WGe2 (I4/mmm)
functional: PBEsol
ρ_calc: 12.20 g/cm3
average nearest-neighbor distance ⟨dNN⟩: 2.678 Å
lattice constant a: 3.306 Å
lattice parameter c: 8.197 Å
average distance from the Ge site to its 10 nearest neighbors: 2.716 Å
experiment: density = 12.1 g/cm³ (MoSi2 type, X-ray density, Ge-rich limit of homogeneity range, X-ray powder diffraction), a = 3.32, c = 8.192 Å (powder, diffraction)

tetragonal lithium peroxide (P4₂/mmc)
functional: PBEsol
remark: doubtful
average Fermi velocity: 2.925 10⁵ m/s

MgCdZn2O4 (Cm)
functional: PBEsol
V/N: 12.9 Å^3/atom

1T-tin diselenide, +1.5% strain along the [112̄0] axis, no transverse cell relaxation
functional: LDA
remark: doubtful: the gap is so narrow that the bands may be crossed or inverted
theoretical electronic band gap: 0.11 eV
experiment: unstrained SnSe2 (CdI2 type (C6), P-3m1): band gap = 1.0 eV (indirect)

orthorhombic Pb₂SbVO₆ (Pmm2), -1% [010] uniaxial strain
functional: PBEsol
density of states within about 0.2 eV of the Fermi energy: 0.308 states/eV per atom
spin polarisation of the electronic states near the Fermi level: 80.35 %
highest spin moment of any atom: 1.112 μB
strain-induced change in total energy: 0.861 meV per atom
axial stress under uniaxial loading (tensile positive): -1.835 GPa

orthorhombic EuCd₂Ag₃ (Cmmm)
functional: PBEsol
remark: doubtful
density of states within about 0.2 eV of the Fermi energy: 0.881 states/eV per atom
spin polarisation of the electronic states near the Fermi level: 48.57 %

orthorhombic Mo₃TiSe₈ (Pmm2)
functional: LDA
heat of formation: -0.79 eV atom⁻¹

orthorhombic ordered ZnS₀.₅Se₀.₅ (Amm2)
functional: rev-vdW-DF2
density of states within about 0.2 eV of the Fermi energy: 0.159 states/eV per atom
average Fermi velocity: 3.317 10⁵ m/s